First-principles data

## anatase TiO2 [I41/amd]
GFN1-xTB (tight binding) results
minimum optical phonon frequency ω_min at the Γ point (imaginary modes negative): -77.96 cm⁻¹

## Cs₂NaCoF₆ (cesium sodium cobalt fluoride) [No. 225], uniaxial strain ε = -1.5% along [111]
r²SCAN results
spin polarisation near the Fermi level: -100 %
largest on-site spin moment: 3.122 μB

## InGa₃Al₂N₆ (indium gallium aluminum nitride) [No. 8], biaxially strained by +2% in the (001) plane
B3LYP+D3(BJ) results
calculated bandgap: 3.20 eV

## WMoN2 [P-3m1]
PBE+rVV10L results
atomic volume: 10.1 Å^3/atom

## CaZn₂AsBi [No. 156]
PET-OMAD-S (machine-learned potential) results
G_VRH: 14.53 GPa
polycrystalline Young's modulus (Hill): 39.66 GPa
elastic constant C11: 84.44 GPa
elastic constant C12: 37.53 GPa
elastic constant C13: 30.97 GPa
elastic constant C33: 72.95 GPa

## Mo₃WS₈ (molybdenum tungsten sulfide) [No. 25]
PBE+D3(BJ) results
remark: doubtful
effective mass of electrons: 0.70 m_0

## In₆P₂As₃Sb [No. 156], biaxially strained by +1% in the (0001) plane
r²SCAN results
unit cell dimension a: 4.017 Å
unit-cell edge length c: 20.04 Å
density: 6.505 g/cm³
mean nearest-neighbour distance: 2.796 Å
d_min(Sb–first shell): 3.086 Å
maximum distance from Sb to its first-shell neighbors: 3.126 Å

## Sc2Ge2Te5 [P-3m1], +1% uniaxial strain along [1-100]
rev-vdW-DF2 results
atomic volume: 28.7 Å^3/atom

## W2MoSi6 [C222], -1% biaxial strain in the (001) plane
PBE results
strain energy per atom: 3.657 meV atom⁻¹
average of the two in-plane principal stresses (tension taken as positive): -4.411 GPa

## BaSrZr₂O₆ (barium strontium zirconium oxide) [No. 160]
r²SCAN results
effective mass of electrons: 0.53 m_0

## MnCoAs2O7 [C2]
PBE+U results
atomic volume: 12.8 Å^3/atom

## K2PdC2 [P-3m1]
PBE results
average electronic part of the relative permittivity: 5.512
directionally averaged long-wavelength refractive index: 2.348

## K₂ScBO₄ [No. 216]
r²SCAN+SOC results
calculated bandgap: 3.62 eV

## Y3TlZnP4 [P-43m], at 1 GPa
PBE results
calculated bandgap: 0.99 eV

## BaGeO₃ (barium germanate) [No. 186]
LDA results
hole effective mass (harmonic mean over directions): 2.119 m_0

## intermetallic Y₃Fe₂In₇ [No. 166]
PBE results
atomic volume: 23.2 Å^3/atom

## intermetallic AgCoSn [No. 139]
r²SCAN results
DOS within ~0.2 eV of EF: 0.412 states/eV per atom
spin polarisation near the Fermi level: -24.48 %
largest on-site spin moment: 1.529 μB

## BN [F-43m]
LDA results
E_form: -1.61 eV atom⁻¹
expt.: formation enthalpy -266.8 kJ/mol, or -1.383 eV/atom (cubic (c-BN), 298 K, fluorine combustion calorimetry)

## NbHfTe4 [P-6m2], on the lattice of NbReTe4
rev-vdW-DF2 results
DOS within ~0.2 eV of EF: 0.826 states/eV per atom

## Sb₂RuAlO₆ [No. 12], at 6 GPa
PBEsol results
magnetic moment: 0.06 μB/atom

## hexagonal InGaO₃ [No. 194], biaxially strained by +2% in the (0001) plane
PBEsol results
unit cell dimension a: 3.395 Å
unit-cell edge length c: 11.83 Å
density: 6.541 g/cm³
mean nearest-neighbour distance: 1.999 Å
d_min(In–first shell): 2.207 Å
maximum distance from In to its first-shell neighbors: 2.207 Å
expt.: unstrained InGaO3 (P63/mmc): a = 3.31, c = 12.039 Å (diffraction)

## intermetallic MnCoNi [No. 156]
PBE results
atomic volume: 11.3 Å^3/atom

## TiRu₂NbO₈ (titanium ruthenium niobium oxide) [No. 65]
PBEsol results
magnetic moment: 0.15 μB/atom

## Pb2CGe [Pm]
PET-OMat-S (machine-learned potential) results
minimum optical phonon frequency ω_min at the Γ point (imaginary modes negative): 11.85 cm⁻¹